Simulation summary

1. BaMg2Al2 (Cm), Hg substituting for Al (next to 3 Al and 3 Mg), 1 in 12: PBE lattice constant a 13.59 Å, lattice constant b 4.521 Å, lattice constant c 10.27 Å, mean distance from the doped site to its 6 nearest neighbours 2.908 Å, change in volume per atom 0.450 %
2. orthorhombic Sn2PbSi (Pmm2), In at the Pb position, In doping level: 25%: PBEsol lattice constant a 4.303 Å, lattice constant b 4.490 Å, lattice constant c 6.501 Å, mean distance from the doped site to its 4 nearest neighbours 2.699 Å, change in volume per atom -1.728 %
3. LaAg2 (Imma), Mg substituting for Ag, 1 in 16: PBEsol lattice constant a 4.798 Å, lattice constant b 7.152 Å, lattice constant c 8.182 Å, mean distance from the doped site to its 10 nearest neighbours 3.148 Å, change in volume per atom 0.607 %
4. orthorhombic Si5CGe4 (Imm2): PBEsol lattice constant a 3.730 Å, lattice constant b 18.84 Å, lattice constant c 5.270 Å, density 3.973 g/cm³, mean distance to the nearest neighbour 2.200 Å, mean distance from Si to its nearest neighbour 2.128 Å
5. Ca2Mg4AsBi3 (P3m1): r2SCAN lattice constant a 4.648 Å, lattice constant c 15.12 Å
6. KTaO3 (Pm-3m): PBEsol lattice constant a 3.990 Å, density 7.006 g/cm³, mean distance to the nearest neighbour 2.160 Å, mean distance from Ta to its 6 nearest neighbours 1.995 Å [measured: a = 3.99 Å (cubic perovskite, 298 K), density 7.012 g/cm³ (cubic perovskite)]
7. trigonal Pd5NiTe6 (P-3m1): PBE lattice constant a 4.183 Å, lattice constant c 17.00 Å
8. ordered GaTe0.5Se0.5, 2D sheet: PBE lattice constant a 3.980 Å, mean distance to the nearest neighbour 2.540 Å, height between the outermost atoms 4.922 Å, mean distance from Te to its 3 nearest neighbours 2.660 Å
9. triclinic Ge2BiSb3Te8 (P1), B at the Ge position (site 2 of 2), substitution level 1/4: PBE lattice constant a 4.406 Å, lattice constant b 7.497 Å, lattice constant c 13.92 Å, mean distance from the doped site to its 6 nearest neighbours 3.067 Å, change in volume per atom 2.532 %
10. MgCdZn2O4 (P3m1): PBEsol lattice constant a 3.316 Å, lattice constant c 10.82 Å
11. permingeatite (Cu3SbSe4), S at the Se position, substitution level 1/16: PBE lattice constant a 5.709 Å, lattice constant c 11.38 Å, mean distance from the doped site to its 4 nearest neighbours 2.353 Å, change in volume per atom -0.963 %
12. rhombohedral RuCo3Si4 (R3), Bi at the Si position (next to 5 Co, 2 Ru and 6 Si), Bi doping level: 12.5%: PBE lattice constant a 6.590 Å, lattice constant c 8.010 Å, mean distance from the doped site to its 13 nearest neighbours 2.771 Å, change in volume per atom 8.244 %
13. hexagonal NbMoSe4 (P-6m2), Te at the Se position (next to 3 Nb), substitution level 1/16: PBE+D3(BJ) lattice constant a 3.355 Å, lattice constant c 12.76 Å, mean distance from the doped site to its 3 nearest neighbours 2.769 Å, change in volume per atom 1.552 %
14. rhombohedral NiO (nickelous oxide) (R-3m), P at the O position, substitution level 1/14: PBEsol lattice constant a 2.953 Å, lattice constant c 7.153 Å, mean distance from the doped site to its 6 nearest neighbours 2.133 Å, change in volume per atom 2.978 %
15. Al2PAs (Pmn21): PBEsol lattice constant a 3.942 Å, lattice constant b 7.891 Å, lattice constant c 5.567 Å, density 3.066 g/cm³, mean distance to the nearest neighbour 2.390 Å, mean distance from P to its 4 nearest neighbours 2.379 Å
16. ilmenite-type manganese metastannate: r2SCAN lattice constant a 5.361 Å, lattice constant c 14.48 Å [measured: a = 5.359, c = 14.505 Å (diffraction)]
17. tetragonal Cu2ZnSnS4 (copper zinc tin sulphide) (I-4), Ga at the Sn position, substitution level 1/4: PBE lattice constant a 5.435 Å, lattice constant c 10.93 Å, mean distance from the doped site to its 4 nearest neighbours 2.344 Å, change in volume per atom -1.586 %
18. WC-type tantalum(III) nitride, C at the N position, substitution level 1/18: PBEsol lattice constant a 2.929 Å, lattice constant c 2.868 Å, mean distance from the doped site to its 6 nearest neighbours 2.214 Å, change in volume per atom 0.306 %
19. rhombohedral YBiAl2O6 (R32), Sr at the Y position, substitution level 1/4: PBE lattice constant a 5.374 Å, lattice constant c 12.96 Å, mean distance from the doped site to its 3 nearest neighbours 2.434 Å, change in volume per atom 0.679 %
20. hexagonal WVS4 (P-6m2), In at the vanadium position, substitution level 1/4: PBE+D3(BJ) lattice constant a 3.192 Å, lattice constant c 11.96 Å, mean distance from the doped site to its 6 nearest neighbours 2.546 Å, change in volume per atom 3.880 %
21. sulvanite Cu3VS4 (P-43m): PBEsol lattice constant a 5.335 Å, density 4.044 g/cm³, mean distance to the nearest neighbour 2.235 Å, mean distance from Cu to its 4 nearest neighbours 2.278 Å [measured: a = 5.38 Å (H2_4, diffraction), density 3.86 g/cm³ (sulvanite)]
22. MoSi2-type Cr2Al: PBEsol lattice constant a 2.921 Å, lattice constant c 8.574 Å, density 5.945 g/cm³, mean distance to the nearest neighbour 2.434 Å, shortest distance between two atoms 2.349 Å [measured: a = 2.998, c = 8.63 Å (tetragonal), density 5.633 g/cm³ (X-ray)]
23. BaSnO3 (Cmmm), under -1.2% of biaxial strain in the (110) plane: PBE lattice constant a 5.833 Å, lattice constant b 5.962 Å, lattice constant c 4.124 Å
24. orthorhombic Zr2TiSnN4Cl4 (Fmm2), Sb at the Zr position, substitution level 1/6: PBE+D3(BJ) lattice constant a 6.992 Å, lattice constant b 8.116 Å, lattice constant c 16.16 Å, mean distance from the doped site to its 4 nearest neighbours 2.122 Å, change in volume per atom 0.626 %
25. cubic Sr2CrHfO6 (Fm-3m), Rh at the Cr position, substitution level 1/4: r2SCAN (remark: doubtful) lattice constant a 7.942 Å, mean distance from the doped site to its 6 nearest neighbours 1.957 Å, change in volume per atom 0.960 %
26. MgZn3O4 (P3m1), Se substituting for O (site 4 of 4), 1 in 16: r2SCAN lattice constant a 3.289 Å, lattice constant c 10.55 Å, mean distance from the doped site to its 4 nearest neighbours 2.339 Å, change in volume per atom 4.691 %
27. TaIrTe4 (tantalum iridium tetratelluride), 2D sheet: r2SCAN lattice constant a 3.802 Å, lattice constant b 12.60 Å, height between the outermost atoms 3.989 Å
28. monoclinic NbWO4 (Cm): PBE+D3(BJ) lattice constant a 9.973 Å, lattice constant b 2.890 Å, lattice constant c 5.028 Å, density 7.928 g/cm³, mean distance to the nearest neighbour 2.034 Å, β of the conventional cell 99.90 °
29. Ga2AlSb3 (P3m1): PBE lattice constant a 4.400 Å, lattice constant c 10.77 Å, density 4.891 g/cm³, mean distance to the nearest neighbour 2.691 Å, shortest distance between two atoms 2.687 Å
30. Ag2PdSn (Pmmn): r2SCAN lattice constant a 4.730 Å, lattice constant b 5.687 Å, lattice constant c 5.272 Å, density 10.32 g/cm³, mean distance to the nearest neighbour 2.816 Å, shortest distance between two atoms 2.807 Å
31. orthorhombic SrH4O3 (Pmc21): PBE+D3(BJ) lattice constant a 3.674 Å, lattice constant b 6.132 Å, lattice constant c 6.629 Å
32. tetragonal MnPdNi6 (P4/mmm), Zn at the Ni position (next to 4 Mn and 8 Ni), Zn doping level: 8.33%: PBEsol lattice constant a 3.574 Å, lattice constant c 7.074 Å, mean distance from the doped site to its 12 nearest neighbours 2.504 Å, change in volume per atom 1.169 %